First-principles data

According to PBE, a slab model of the (001) surface of LiBr (about 14 Å thick, with silver in place of the outermost lithium) has an E_vac − E_CBM of 3.5 eV. At the LAK level, a sheet of WMoTe3Se (remark: doubtful) shows an E_vac − E_CBM of 3.6 eV. According to PBE+D3(BJ), a slab model of the (11-20) surface of AlBN2 (slab thickness ca. 9 Å, Miller indices {110} in the underlying cubic lattice, As substitution at the outermost N positions) has an E_vac − E_CBM of 3.5 eV. According to HSE06, B1 ZnO(1 1 0) (9.0 Å slab) has an E_vac − E_CBM of 4.6 eV. In the lab, ZnO (P63mc) shows an electron affinity of 4.17 eV (conduction band minimum relative to vacuum). According to HSE06, a two-dimensional (2D) nanosheet of PtS2 [P-3m1] (2-layer) has an E_vac − E_CBM of 4.6 eV. At the LDA level, GaAlO3(11-20) [R3c] (4.9 Å slab) shows an E_vac − E_CBM of 5.0 eV. At the PBE0@PBE level, a two-dimensional (2D) nanosheet of Ge2CO2 [I-4m2] (5-layer) shows an E_vac − E_CBM of 5.1 eV. At the r2SCAN+rVV10 level, α-NaCoO2(11-20) (10.1 Å slab) shows an E_vac − E_CBM of 3.2 eV. At the r2SCAN+rVV10 level, In2GaSb3(0 1 0) [Imm2] (13.5 Å slab) shows an E_vac − E_CBM of 4.2 eV. According to HSE03, a neutral As vacancy (site 3 of 3) in a sheet of Si2AsP (36-atom host supercell) (remark: doubtful) has an E_vac − E_CBM of 4.7 eV. According to r2SCAN+D4, beta-cristobalite SiO2(1 1 0) [I-42d] (10.6 Å slab) has an E_vac − E_CBM of 4.1 eV. Experimentally, SiO2 (phase not stated) has an electron affinity of 0.9 eV. According to rev-vdW-DF2, a sheet of alpha-GeSe [Pnma] (2 layers) has an E_vac − E_CBM of 3.7 eV. In the lab, GeSe (Pnma) shows an electron affinity of 4.27 eV (ionisation energy less the band gap).